DFT results

Li2 Mo1 O6 Te1 (P2_1/c) | optB86b-vdW | formation energy -1.94 eV/atom
CsCl-type TiFe | PBEsol | formation energy -0.45 eV/atom [experiment: formation enthalpy -45 kJ/mol (at 298 K, by solution calorimetry)]
PrRu4P12 (Im-3) | r2SCAN | formation energy -0.74 eV/atom
β-AgI (P6_3mc) | vdW-DF-cx | formation energy -0.14 eV/atom [experiment: formation enthalpy -14.9 kcal/mol (hexagonal)]
C54-TiSi2 | r2SCAN+rVV10 | formation energy -0.56 eV/atom [experiment: formation enthalpy -42.9 kcal/mol (298 K)]
KAsSe2 (Cc) | PBE | formation energy -0.63 eV/atom
Na3Si17 (Fd-3m) | optB86b-vdW | formation energy 0.00 eV/atom
NaCl-type YSb | vdW-DF2 | formation energy -1.15 eV/atom [experiment: formation enthalpy -249.3 kJ/mol (powder, high-temperature direct synthesis calorimetry)]